Crystal & Symmetry & Case & Theory & Remark & Result & experiment \\
\hline
Rb$_{2}$CdGeSe$_{4}$ & I$\bar{4}$ & - & r²SCAN0 & - & calculated band gap E$_{g}$ 3.4 eV & - \\
R-Nb$_{2}$O$_{5}$ & - & ε_[001] = -1.2%, uniaxial & DFT-LDA & - & hole effective mass (harmonic mean over directions) 1.961 m0; strain energy 2.055 meV/atom; uniaxial tensile stress (negative in compression) -3.725 GPa & - \\
YC & Cmcm & in the YB lattice & WC & - & D(E) averaged from about 0.2 eV below to about 0.2 eV above E$_{F}$ 0.505 states/eV per atom; average band velocity magnitude at E$_{F}$ 4.511 10⁵ m/s & - \\
MoWPt$_{4}$Si$_{6}$ & Pm & -1% equibiaxial strain in (001) & GGA-PBEsol & - & V/N 14 Å³/atom & - \\
Au$_{2}$CO$_{3}$ & P2$_{1}$/m & - & PBEsol+D3(BJ) & - & calculated lowest direct bandgap 0.996 eV & - \\
Li$_{2}$HCl & R$\bar{3}$m & +1% equibiaxial strain in (0001) & GGA-PBEsol & - & length of lattice vector a 3.367 angstrom; lattice constant c 15.92 angstrom; mass per unit volume 1.604 g/cm³; mean nearest-neighbour distance 2.309 angstrom; smallest first-neighbour distance of lithium 2.261 angstrom; d$_{max}$ from Li to its first coordination shell 2.455 angstrom & - \\
CdI2-type SiS$_{2}$ & - & - & HSE06+D3(BJ) & - & V/N 17 Å³/atom & SiS2 (I-42d): volume = 21.34 Å³/atom (diffraction) \\
Ba$_{2}$MgSeO$_{6}$ & Fm$\bar{3}$m & -1.2% equibiaxial strain in (001) & HSE & - & calculated lowest direct bandgap 2.625 eV; median optical transition energy 11.44 eV & - \\
Rh2Ni4In7Sn & Pm & on the lattice of Rh2Pt4In7Sn & HSE & - & calculated band gap E$_{g}$ 0.0 eV & - \\
In$_{3}$GaTe$_{2}$Se$_{2}$ & R3m & +2.4% equibiaxial strain in (0001) & PET-OMat-S+D3(BJ) (machine-learned potential) & - & strain energy 7.375 meV/atom; mean biaxial stress (tension positive) 1.516 GPa & - \\
C$_{10}$Cl$_{4}$N$_{4}$S$_{4}$ & P2$_{1}$/c & - & rVV10 & doubtful & hole effective mass (harmonic mean over directions) 8.399 m0 & - \\
PdTe$_{5}$ & C2/m & - & WC & - & D(E) averaged from about 0.2 eV below to about 0.2 eV above E$_{F}$ 0.189 states/eV per atom & - \\
LiHf$_{3}$O$_{6}$ & Cm & - & MACE-MPA-0 (machine-learned potential) & - & enthalpy of formation -3.4 eV/atom & - \\
Hg$_{3}$AsCl$_{3}$ & Pm & - & revTPSS & - & electron band mass 0.11 m0 & - \\
HfTiGe$_{2}$O$_{8}$ & Imm2 & -0.75% equibiaxial strain in (001) & r²SCAN & - & strain energy 1.712 meV/atom; mean biaxial stress (tension positive) -2.994 GPa & - \\
GaAlPSb & Pmc2$_{1}$ & in the GaAlAsSb lattice & r²SCAN & - & K$_{0}$ 52 GPa & - \\